| compound | space group | case | functional | result | expt. |
|---|---|---|---|---|---|
| indium gallium nitride (In₄GaN₅) | No. 44 | - | PET-OMAD-S+D3(BJ) (machine-learned potential) | E_f -0.16 eV per atom | - |
| barium zinc cadmium antimonide (Ba₃ZnCdSb₄) | No. 8 | - | SCAN+rVV10 | mixing enthalpy with respect to C2/m Ba₃Zn₂Sb₄ and C2/m Ba₃Cd₂Sb₄ 6.422 meV per atom | - |
| gallium niobium oxide (GaNbO₄) | No. 82 | - | r2SCAN | atomic volume 24.9 Å³/atom | GaNbO4 (C2): volume 12.59 Å³/atom (diffraction) |
| Al₂MgO₄ spinel | No. 227 | -2.4% biaxial strain in the (111) plane | PBEsol | ΔE vs. the undeformed cell 15.86 meV per atom; ⟨σ∥⟩ (tension positive) -11.17 GPa | - |